Calculated properties

CdScCsBr6 (space group P312, No. 149), substitutional Se impurity at the Br site (Se(Br)), 1/18 substitution by r2SCAN+rVV10 => computed maximum bandgap in the neighbourhood of the Fermi energy 1.887 eV, computed E_LUMO − E_HOMO 0.973 eV
MgV2O6 (space group C2/c), Cu substituting for Mg, 1 in 4 by LC-ωPBE => computed maximum bandgap in the neighbourhood of the Fermi energy 8.919 eV, computed E_LUMO − E_HOMO 8.919 eV, total spin moment per cell 1 μB, largest local spin magnetic moment μ_spin 0.786 μB
AlGa5In2P8 (space group P3m1, No. 156) by DD-r2SCANH => computed maximum bandgap in the neighbourhood of the Fermi energy 1.714 eV, computed E_LUMO − E_HOMO 1.714 eV
AcSCl (space group F-43m, No. 216), substitutional I impurity at the Cl site (I(Cl)), 1/16 substitution by r2SCANh => computed maximum bandgap in the neighbourhood of the Fermi energy 4.277 eV, computed E_LUMO − E_HOMO 4.277 eV
AlGaSrS4 (space group P4/nbm, No. 125), substitutional Hg impurity at the Al site (Hg(Al)), 1/4 substitution by PBEsol => computed maximum bandgap in the neighbourhood of the Fermi energy 2.161 eV, computed E_LUMO − E_HOMO 0.000 eV
NiTa2O6 (space group P42/mnm), Ru substituting for Ni, 1 in 4 by HSE06 (remark: doubtful) => computed maximum bandgap in the neighbourhood of the Fermi energy 2.173 eV
rhombohedral TiBaO3, substitutional Ca impurity at the Ba site (Ca(Ba)), 1/9 substitution by HSE06 => computed maximum bandgap in the neighbourhood of the Fermi energy 4.057 eV, computed E_LUMO − E_HOMO 4.057 eV [experimental value: TiBaO3 (P4mm): band gap = 3.3 eV (n-type)]
Nb2BaO6 (space group Pbam, No. 55), substitutional Ir impurity at the Nb site (Ir(Nb)), 1/8 substitution by r2SCAN (remark: doubtful) => computed maximum bandgap in the neighbourhood of the Fermi energy 1.176 eV [experimental value: undoped Nb2BaO6 (C2221): band gap = 3.77 eV (powder, diffuse reflectance)]
gamma-Ge3N4 (space group Fd-3m) by LDA => computed maximum bandgap in the neighbourhood of the Fermi energy 2.103 eV, computed E_LUMO − E_HOMO 2.103 eV
Al3In4As7 (space group Imm2, No. 44), neutral vacancy on the In sublattice (V(In)) (site 1 of 2), 28 atoms per supercell by r2SCAN => computed maximum bandgap in the neighbourhood of the Fermi energy 0.636 eV, computed E_LUMO − E_HOMO 0.000 eV
Zr2Hf3S5Se5 (space group P3m1, No. 156), neutral S-on-Se antisite defect (S(Se)) (site 1 of 5), 45 atoms per supercell by HSE06+D3(BJ) => computed maximum bandgap in the neighbourhood of the Fermi energy 1.282 eV, computed E_LUMO − E_HOMO 1.282 eV
NiSeO4 (space group Cmcm, No. 63), substitutional Nb impurity at the Se site (Nb(Se)), 1/6 substitution by PBEsol+U => computed maximum bandgap in the neighbourhood of the Fermi energy 1.996 eV, computed E_LUMO − E_HOMO 0.000 eV
ordered Mg0.5Zn0.5O (space group Cm, No. 8), neutral vacancy on the O sublattice (V(O)) (site 1 of 6), 36 atoms per supercell by PBE0@PBE => computed maximum bandgap in the neighbourhood of the Fermi energy 3.298 eV, computed E_LUMO − E_HOMO 3.298 eV [experimental value: Mg0.5Zn0.5O (alloy): band gap = 4.5 eV (film)]
ilmenite-type ZnSiO3 (space group R-3, No. 148) by HISS => computed maximum bandgap in the neighbourhood of the Fermi energy 7.174 eV, computed E_LUMO − E_HOMO 7.174 eV
HgZn3S4 (space group P-43m), Ag substituting for Hg, 1 in 4 by LDA => computed maximum bandgap in the neighbourhood of the Fermi energy 1.074 eV, computed E_LUMO − E_HOMO 0.000 eV
MgC5P2H16O9Cl2 (space group P-1), neutral C vacancy (site 3 of 5), 70-atom cell by DSH => computed maximum bandgap in the neighbourhood of the Fermi energy 8.946 eV, computed E_LUMO − E_HOMO 8.946 eV
Al3N2P (space group Cm, No. 8), substitutional Ge impurity at the Al site (Ge(Al)) (site 5 of 6), 1/36 substitution by r2SCAN => computed maximum bandgap in the neighbourhood of the Fermi energy 0.434 eV, computed E_LUMO − E_HOMO 0.000 eV
InGaAl2N4 (space group Pm), neutral N vacancy (site 3 of 8), 32-atom cell by HSE06 => computed maximum bandgap in the neighbourhood of the Fermi energy 2.332 eV, computed E_LUMO − E_HOMO 0.000 eV
AlIn6P7 (space group R3m, No. 160), substitutional Zn impurity at the In site (Zn(In)) (site 4 of 6), 5.56% Zn substitution by HLE16 => computed maximum bandgap in the neighbourhood of the Fermi energy 1.344 eV, computed E_LUMO − E_HOMO 0.000 eV
RuSr3NaO6 (space group R-3c, No. 167), neutral Cu interstitial (Cu(i)), 44 atoms per supercell by HSE06 (remark: not the ground state) => computed maximum bandgap in the neighbourhood of the Fermi energy 0.724 eV, computed E_LUMO − E_HOMO 0.331 eV, total spin moment per cell 11 μB, largest local spin magnetic moment μ_spin 1.837 μB
alpha-AgGaO2 (space group R-3m), Se substituting for Ag, 1 in 7 by r2SCAN+D3(BJ)-ATM (remark: doubtful: the smearing may have much effect on the result) => computed maximum bandgap in the neighbourhood of the Fermi energy 0.917 eV [experimental value: undoped AgGaO2 (α, delafossite, R-3m): band gap = 2.38 eV]
GdNbO4 (space group C2/c), Mg substituting for Nb, 1 in 4 by r2SCAN => computed maximum bandgap in the neighbourhood of the Fermi energy 2.892 eV, computed E_LUMO − E_HOMO 0.000 eV [experimental value: undoped GdNbO4 (monoclinic fergusonite, C2/c): band gap = 4.93 eV (powder, UV-vis diffuse reflectance)]
ordered Ga0.625Al0.375Sb (space group Amm2, No. 38) by r2SCAN => computed maximum bandgap in the neighbourhood of the Fermi energy 0.889 eV, computed E_LUMO − E_HOMO 0.889 eV
TaBi2NaO6 (space group R3, No. 146) by HSE03 => computed maximum bandgap in the neighbourhood of the Fermi energy 4.158 eV, computed E_LUMO − E_HOMO 4.158 eV
Li2CdSiS4 (space group I-4), In substituting for Si, 1 in 4 by r2SCAN => computed maximum bandgap in the neighbourhood of the Fermi energy 3.495 eV, computed E_LUMO − E_HOMO 0.000 eV [experimental value: undoped Li2CdSiS4 (Pmn21): band gap = 3.76 eV]
Sc5RbTe8 (space group C2/m, No. 12), neutral vacancy on the Te sublattice (V(Te)) (site 2 of 4), 28 atoms per supercell by HSE06 (remark: doubtful: the moment doesn't fit the electron count, so bands are partly filled on this k-mesh) => computed maximum bandgap in the neighbourhood of the Fermi energy 0.971 eV, computed E_LUMO − E_HOMO 0.000 eV, total spin moment per cell 1 μB, largest local spin magnetic moment μ_spin 0.128 μB
beta-FeSi2, substitutional Rh impurity at the Fe site (Rh(Fe)) (site 2 of 2), 1/8 substitution by mTASK => computed maximum bandgap in the neighbourhood of the Fermi energy 0.446 eV, computed E_LUMO − E_HOMO 0.148 eV [experimental value: undoped FeSi2 (beta (orthorhombic), Cmce): band gap = 0.81 eV (single crystal, 4 K, optical transmission)]
ScAlO3 perovskite (space group Pnma), Mn substituting for Al, 1 in 8 by r2SCAN+rVV10 (remark: doubtful) => computed maximum bandgap in the neighbourhood of the Fermi energy 1.862 eV
SnGe8Si3 (space group P1), Ga substituting for Ge (site 6 of 8), 1 in 16 by HSE06 => computed maximum bandgap in the neighbourhood of the Fermi energy 0.399 eV, computed E_LUMO − E_HOMO 0.000 eV
SnGe4SSe4 (space group Cm, No. 8), neutral Se interstitial (Se(i)), 30 atoms per supercell by HISS => computed maximum bandgap in the neighbourhood of the Fermi energy 0.484 eV, computed E_LUMO − E_HOMO 0.484 eV
Zn2Cd3Se4Te (space group R3m, No. 160), neutral vacancy on the Zn sublattice (V(Zn)) (next to 3 Se and 1 Te), 40 atoms per supercell by vdW-DF2 (remark: doubtful) => computed maximum bandgap in the neighbourhood of the Fermi energy 0.228 eV
ZnSi3O7 (space group Cc), B substituting for Si (site 2 of 3), 1 in 12 by r2SCAN => computed maximum bandgap in the neighbourhood of the Fermi energy 5.096 eV, computed E_LUMO − E_HOMO 0.000 eV